DFT results

GGA-PBE run on GaAlO3 (space group R-3c) finished: mass density = 5.035 g/cm3, ⟨dNN⟩ = 1.861 Å, cell parameter a = 4.999 Å, lattice parameter c = 13.23 Å, average nearest-neighbor distance at the 3-coordinate Ga site = 1.843 Å
HSE06@PBE run on Li4ZrS3O (space group Cmc21), +0.8% axial strain in the [100] direction finished: computed band gap = 3.81 eV
GGA-PBE run on AgCu3O2 (space group R-3m) finished: electron band mass = 0.93 mₑ
rev-vdW-DF2 run on Si3C5 (space group Cm) finished: electron band mass = 0.30 mₑ
GFN1-xTB (tight binding) run on 4H-Ge (space group P63/mmc), +3.6% shear strain between [1-100] and [11-20] (remark: without LO-TO splitting) finished: highest-frequency Γ mode without LO–TO splitting = 233 cm^-1; vs measured: unstrained Ge (diamond cubic, Fd-3m): highest zone-centre phonon 300.5 cm⁻¹ (300 K, micro-Raman spectroscopy)
PBE+D3(BJ) run on VSnS2Se2 (space group P3m1), -0.8% (0001) biaxial strain finished: cell parameter a = 3.526 Å, lattice parameter c = 11.63 Å, mass density = 5.192 g/cm3, ⟨dNN⟩ = 2.514 Å, minimum first-shell distance around Se = 2.554 Å, maximum distance from Se to its first-shell neighbors = 2.647 Å
GGA-PBE run on hcp Re, -1.6% axial strain in the [1-100] direction (remark: without LO-TO splitting) finished: highest-frequency Γ mode without LO–TO splitting = 121 cm^-1
HSE run on Hg3Zn3S5Se (space group P3m1), -2% biaxial strain in the (0001) plane finished: computed minimum vertical band gap = 0.421 eV
GGA-PBEsol run on cubic perovskite BaVO3 finished: density of electronic states g(E) within roughly 0.2 eV on either side of the Fermi level = 0.344 states/eV per atom, spin polarization near the Fermi level = 15.09 %, G_VRH = 119.3 GPa, VRH-averaged elastic modulus E = 295.6 GPa, elastic stiffness c11 = 321.2 GPa, elastic stiffness c12 = 122.1 GPa
r2SCAN+D3(BJ)-ATM run on NaMoSO (space group R3m), +2% equibiaxial strain in (0001), other strain components zero finished: density of electronic states g(E) within roughly 0.2 eV on either side of the Fermi level = 0.418 states/eV per atom, average Fermi velocity = 4.557 10⁵ m/s, strain energy per atom = 8.644 meV atom⁻¹, average in-plane stress (tensile positive) = 4.893 GPa
WC run on ordered Hf0.5Ti0.5Se2 (space group I41/amd) (remark: doubtful: it includes the strain energy of another functional's geometry) finished: formation energy per atom = -0.91 eV per atom
GGA-PBE run on Sn3S2Se (space group P-3m1), +3.6% [0001]/[1-100] shear strain finished: computed band gap = 0.00 eV